Calculated properties

| Formula | Symmetry | System | Theory | Remark | Result | experimental value |
|---|---|---|---|---|---|---|
| Cu4Ni5 | #139 | - | HSE06 hybrid DFT | doubtful: the run may have ended in a false, metastable or unconverged electronic or spin state | magnetic moment per atom 0.38 Bohr magnetons per atom | - |
| Ag2SnTe3 | Fdd2 | (010) surface, 6.8 Å film | DFT (PBEsol) | - | surface energy σ 0.31 J m⁻² | - |
| Al4CuCo3 | #123 | Ge on the Al site (GeAl) (13-fold site), 1 in 16 | r2SCAN meta-GGA | doubtful: the cells may be in different spin or electronic states, so their differences needn't come from the stated change | electronic DOS in a window of about ±0.4 eV centered on the Fermi energy 0.310 states/eV per atom; total spin magnetic moment of the cell 2.834 Bohr magnetons | - |
| Ge3Si2C3 | #42 | - | HSEsol | - | calculated largest spacing between adjacent energy levels near the Fermi level 0.832 eV; calculated energy gap between occupied and unoccupied states 0.832 eV | - |
| Ba5As3 | #193 | - | r2SCAN meta-GGA | - | volume per atom 37.9 Å³ per atom | - |
| YBaB12 | #225 | K on the Ba site (KBa), 1 in 4 | r2SCAN+SOC | - | ΔE_sub 1.56 eV | - |
| B2 InY | #221 | neutral In vacancy defect (VIn), 32-atom cell, Y-rich | DFT-LDA | doubtful: it includes the strain energy of another functional's geometry | ΔEf 0.58 eV | - |
| CaSr3Ba3(0001) slab | #176 | 13.7 Å film | DFT (PBEsol) | - | electronic DOS in a window of about ±0.2 eV centered on the Fermi energy 1.544 states/eV per atom | - |
| Sc4BBrCl4(010) slab | #12 | 5.3 Å film | HSE06 hybrid DFT | - | calculated band gap 0.00 eV | - |
| D03 Fe3Si | - | Zn on the Fe site (ZnFe) (next to 4 Fe and 4 Si), 1 in 24 | DFT (PBEsol) | - | unit-cell edge length a 5.543 Å; mean dopant-site bond length (CN = 8) 2.454 Å; volumetric strain based on volume per atom 0.770 % | - |
| Zn5Cu6Ge(001) slab | #10 | 6.4 Å film | DFT (PBEsol) | - | work function φ 4.84 eV | - |
| La3Bi2Se | - | (10-10) film, about 12 Å thick (on the ordered crystal's own axes), with As for the outermost Bi | DFT (PBEsol) | - | electronic DOS in a window of about ±0.2 eV centered on the Fermi energy 0.777 states/eV per atom | - |
| Mn2TiO6(10-10) slab | #162 | 8.3 Å film | r2SCAN meta-GGA | not the ground state | magnetic moment per atom 0.67 Bohr magnetons per atom | - |
| Al2Ge2O7(010) slab | #14 | 4.8 Å film | TASK | - | calculated band gap 5.09 eV | - |
| NbWMoCo5 | Amm2 | neutral W vacancy, 32-atom cell | r2SCAN+rVV10 | doubtful | electronic DOS in a window of about ±0.4 eV centered on the Fermi energy 0.860 states/eV per atom; spin polarization ratio near the Fermi energy -16.47 %; total spin magnetic moment of the cell 19.6 Bohr magnetons; largest atomic spin magnetic moment 1.760 Bohr magnetons | - |
| TiCl2 | - | vanadium on the Ti site in a sheet, 1 in 12 | HSE06 hybrid DFT | - | total spin magnetic moment of the cell 1 Bohr magnetons; largest atomic spin magnetic moment 2.337 Bohr magnetons | - |
| Ca4Mg2Co3Rh | C2 | - | DFT (PBEsol) | - | volume per atom 20.2 Å³ per atom | - |
| Mg2C3 | C2/m | (010) surface, 9.3 Å film | DFT (PBEsol) | - | IP 4.28 eV | - |
| V7W2Mo2 | C2/m | (100) surface, 16.2 Å film | DFT (PBEsol) | - | surface energy σ 3.37 J m⁻² | - |
| MgB4 | #62 | - | DFT (PBEsol) | - | unit-cell edge length a 5.434 Å; lattice parameter b 4.380 Å; c-axis lattice parameter 7.421 Å | a = 5.464, b = 4.428, c = 7.472 Å (diffraction, on the paper's own axes) |
| In2Ag3LiBa2Ge2 | #25 | - | SCAN | doubtful: it includes the strain energy of another functional's geometry | E_f -0.37 eV/atom | - |
| Hf6InGaN | F-43m | - | rMS-RPBEl | - | electronic DOS in a window of about ±0.4 eV centered on the Fermi energy 0.756 states/eV per atom; formation energy referenced to the Fm-3m phases of Hf6In2N and Hf6Ga2N 7.513 meV per atom | - |
| Ag6TeO8 | R-3 | neutral H interstitial, 30-atom cell, from the pure elements | SOGGA | doubtful: it includes the strain energy of another functional's geometry | ΔEf -0.42 eV | - |
| SbAuF6 | #2 | neutral Au vacancy defect (VAu), 32-atom cell | DFT (PBEsol) | - | largest atomic spin magnetic moment 0.213 Bohr magnetons | - |
| Cu2Sb-type AlMnGe | #129 | Li on the Al site (LiAl), 1 in 8 | rVV10 | doubtful: it includes the strain energy of another functional's geometry | ΔE_sub -0.23 eV | - |
| AlCu2Ni(100) slab | #119 | 9.1 Å film | DFT-LDA | - | electronic DOS in a window of about ±0.2 eV centered on the Fermi energy 0.445 states/eV per atom | - |
| BaHAt(100) slab | #129 | 9.4 Å film | HSEsol | - | calculated band gap 3.68 eV | - |
| SnPb4SeTe4(11-20) slab | #166 | 9.0 Å film | r2SCAN+rVV10 | - | E_vac − E_CBM 3.78 eV | - |
| InGa7N8 | Pm | - | DFT (PBEsol) | - | calculated largest spacing between adjacent energy levels near the Fermi level 1.274 eV; calculated energy gap between occupied and unoccupied states 1.274 eV | - |
| Tl2ZrBr6 | R-3 | - | TASK | - | harmonic average of the effective mass of holes over crystal directions 1.690 m_0 | - |
| SnCu2P2 | #164 | - | HSE06 hybrid DFT | doubtful: it includes the strain energy of another functional's geometry | E_f 0.02 eV/atom | - |
| SrGe2(11-20) slab | #166 | 8.2 Å film | DFT (PBEsol) | - | IP 3.34 eV | - |